First-principles data

- As1 O8 V1 Y2 (I-4m2, no. 119): HSE computed E_g 5.02 eV
- HAlO2 (Cmc21): HSE computed E_g 7.34 eV
- Ag1 Au1 Ba1 Ge2 (I-4m2, no. 119): HSE computed E_g 0.00 eV
- LiYPdSn (F-43m): GW (G0W0 from r2SCAN) computed E_g 0.67 eV
- Hg2Ge2P3Sb (C2): HISS+SOC computed E_g 0.73 eV
- Br3 Cu2 I3 Te1 (P1, no. 1): DD-RSH-CAM computed E_g 2.28 eV
- Sc4Ir3 (R-3m): r2SCAN+SOC computed E_g 0.00 eV
- CaZnIn (I4/mmm): r2SCAN+SOC computed E_g 0.00 eV
- BeZnTe2 (R3m): HSE computed E_g 2.62 eV
- Al1 Cl6 Cs2 Li1 (Fm-3m, no. 225): PBE0-1/3 computed E_g 6.80 eV
- InGaO₃ II, +1.6% biaxial strain in the (11-20) plane, other dimensions held: CAM-B3LYP computed E_g 6.05 eV [experimental value: unstrained InGaO3 (β-Ga2O3 type, C2/m): band gap = 3.3 eV (approximate)]
- ordered Mg₀.₅Zn₀.₅ (Cmmm, no. 65): HSE computed E_g 0.00 eV [experimental value: Mg0.5Zn0.5 (phase not stated): band gap = 0 eV (metallic, no gap)]
- cubic perovskite SrFeO3 (Pm-3m), -3% biaxial strain in the (110) plane: HSE computed E_g 0.00 eV [experimental value: SrFeO3 (Pm-3m): band gap = 0.0 eV (film, ellipsometry)]
- Ga1 Te1 (Fmm2, no. 42): HSE12 computed E_g 1.15 eV [experimental value: Ga1 Te1 (layered, C2/m): band gap = 1.66 eV (300 K)]
- Sn3O4 (P21/c), +3.6% biaxial strain in the (100) plane: optB86b-vdW computed E_g 2.07 eV [experimental value: Sn3O4 (P21/c): band gap = 2.46 eV (powder, nanostructure, UV-vis diffuse reflectance)]
- ordered CdSnAs₀.₅Sb₁.₅ (C2, no. 5): GGA-PBEsol computed E_g 0.00 eV